First-principles data

When K4VSb3O12 (R-3m) is calculated with r2SCAN, the volume is 14.0 Å³/atom. We ran r2SCAN+U on Rb2CrCl4 (I4/mmm) and found that its volume is 29.1 Å³/atom. Experimentally, it has a volume of 29.78 Å³/atom (diffraction). When Cs2CaCoO4 (Pmn21) is calculated with r2SCAN+U, the volume is 19.7 Å³/atom. We ran r2SCAN on Ba4P2O (I4/mmm) and found that its computed band gap is 0.98 eV. We ran r2SCAN on LiCo2BS4 (Pmn21) and found that its volume is 16.6 Å³/atom. When InF3 (Im-3) (non-spin-polarized) is calculated with PBE, the volume is 17.0 Å³/atom. In the lab, InF3 (R-3c) shows a volume of 15.19 Å³/atom (diffraction). When Ba2Ni3N2 (Cmce) is calculated with r2SCAN, the density is 5.90 g/cm³, the cohesive energy is 4.44 eV/atom and the states at Fermi level is 0.37 per eV per atom. We ran r2SCAN on Zr5ZnSb3 (P63/mcm) and found that its net moment is 0.00 μB/atom.